DFT results

ordered In0.5Al0.5N (space group Pmc21, no. 26) was studied in r2SCAN, where its orientationally averaged effective hole mass (harmonic average) equals 0.595 m0, its Voigt–Reuss–Hill shear modulus equals 86.05 GPa, its E_Hill equals 221.5 GPa, its Voigt-Reuss-Hill Poisson ratio ν_VRH equals 0.287 and its empirically estimated Vickers hardness equals 12.99 GPa.
ordered Ti2Sn0.5Si0.5C (space group P-6m2, no. 187) ([11-20] axis strained by +1%, remaining dimensions unchanged) was studied in v2-sregTM, where its calculated energy gap equals 0.00 eV.
WNbRe2Te8 (space group Imm2, no. 44) was studied in LDA (remark: doubtful: it includes the strain energy of another functional's geometry), where its ΔHf equals 0.05 eV per atom.
Within AM05+U, AmOCl (americium oxychloride) (space group P4/nmm, no. 129) is found to have a largest local magnetic moment (spin contribution) of 6.116 Bohr magnetons.
Within r²SCAN+D4, tetradymite-type Sb2SeTe2 (shear strain of +1.8% between the [1-100] and [0001] directions) (remark: doubtful: the gap is so narrow that the bands may be crossed or inverted) is found to have a calculated direct gap Eg,dir of 0.130 eV. Experimentally, unstrained Sb2SeTe2 (R-3m) has a band gap of 0.34 eV (296 K, optical transmission).
Nb2WHfO8 (space group Cmmm, no. 65) was studied in r2SCAN, where its elastic Debye temperature θD equals 528.7 K.
Within r2SCAN, SrMg2Ti2O7 (space group P1, no. 1) is found to have a relative energy vs. Imm2 ordering of 33.13 meV atom⁻¹.
Within HSE06, Re3Pt12Cu (space group P4/mmm) is found to have a mean atomic volume of 14.8 Å³ per atom.
MgCdS2 (space group P4/mmm) (on the lattice of MgCdSe2) was studied in PBEsol, where its stiffness matrix element C44 equals 36.93 GPa, its Voigt-Reuss-Hill Poisson ratio ν_VRH equals 0.235, its isotropic aggregate VP equals 4.495 km/s, its transverse wave speed cT in a polycrystalline solid equals 2.646 km/s and its elastic Debye temperature θD equals 314.1 K.
Within HSE06, Na3ScCl6 (space group R3) is found to have a density of 2.156 g/cc, an average nearest-neighbor distance of 2.582 angstrom, an a-axis length of 6.882 angstrom, a c of 18.40 angstrom and an average Sc-site bond length (6 nearest neighbors) of 2.501 angstrom.
Pd5AgSe (space group P4/mmm, no. 123) was studied in HISS, where its mean atomic volume equals 16.1 Å³ per atom.
YTi2N3 (space group I4/mmm, no. 139) was studied in PET-OMAD-S (machine-learned potential), where its bulk elastic modulus equals 211 GPa.